Computed values

## ZnC$_3$H$_9$P$_2$O$_6$N·H$_2$O in P-1, no. 2
HSE06+D3 results
mean atomic volume: 9.0 A^3/atom
observed: volume = 9.20 Å³/atom (110 K, diffraction)

## Rb$_4$Cu$_2$HgO$_4$ in Pbam, no. 55
r2SCAN+U results
mean atomic volume: 23.3 A^3/atom

## 2H-SiC in P63mc
HSE06 results
calculated minimum direct energy gap: 5.06 eV
density: 3.24 g/cm3
formation energy with respect to competing phases: -273 meV per atom
observed: density = 3.2 g/cm³ (2H wurtzite, single crystal, X-ray density, X-ray diffraction); SiC (3C, F-43m): smallest direct gap = 6.0 eV (298 K)

## Sr2Zr7O16 in P-1
r2SCAN results
bulk modulus B: 167 GPa

## (3 3 1) XA-type Fe$_2$CoSi surface
r2SCAN results
specific surface energy: 2.46 J/m²

## CdGa$_2$GeN$_4$ in I-42m, no. 121, temperature: 300
Boltzmann equation in PET-MAD, on a structure that the potential relaxed and DFT didn't results
mean phonon thermal conductivity κ$_{ph}$ at room temperature from the Peierls-Boltzmann equation with a learned interatomic potential: 44.69 W/(m K)
largest principal value of the lattice thermal conductivity tensor at room temperature (machine learning interatomic potential, phonon BTE): 45.70 W/(m K)
lattice thermal conductivity along the least conductive direction at room temperature (BTE, machine-learned potential): 42.66 W/(m K)
lattice thermal conductivity anisotropy ratio κ$_{max}$/κ$_{min}$ at room temperature (BTE, machine-learned potential): 1.07
isotopically pure mean κ$_L$ at room temperature (MLIP, BTE): 49.74 W/(m K)
mode-averaged relative phonon linewidth ⟨Γ/ω⟩ (MLFF + BTE, 300 K): 0.35 %

## ScTiRu$_2$ in Fm-3m, no. 225, spin-orbit: if heavy
r2SCAN results
line resistivity at 8 nm linewidth and 300 K (square cross-section, r2SCAN with any spin-orbit coupling correction): 16.6 micro-ohm cm

## (01-12) MgBeBN surface in P-3m1, no. 164
r2SCAN results
WF: 3.33 eV

## ScAl$_2$V$_8$(BO$_3$)$_{11}$ in R32, no. 155
HSE06 results
calculated minimum direct energy gap: 3.04 eV

## germanium monophosphide (GeP) in P4$_2$/m, no. 84, (1 1 0) facet
r2SCAN results
IP: 5.66 eV

## La$_2$SnO in P4/nmm, no. 129, spin-orbit: if heavy
the Boltzmann equation for a metal (on r2SCAN's electron-phonon coupling, with PBEsol's spin-orbit correction) results
electron-phonon resistivity ρ$_e$-ph at room temperature: 97.86 micro-ohm cm
phonon-limited resistivity at room temperature along the most conductive direction (r2SCAN, with any spin-orbit correction): 66.93 micro-ohm cm
ratio of worst-direction to best-direction resistivity in r2SCAN, after any SOC correction: 19.31
electronic mean free path ℓ at room temperature: 6.7 nm
r2SCAN Drude scattering time τ of electrons at room temperature, including any SOC correction: 15.3 fs
line resistivity at 8 nm linewidth and 300 K (square cross-section, r2SCAN with any spin-orbit coupling correction): 112.9 micro-ohm cm

## In$_3$GaSe$_3$ in Pnnm, no. 58
HSE06 results
calculated minimum direct energy gap: 0.95 eV
bandgap calculated with spin–orbit coupling (SOC): 0.94 eV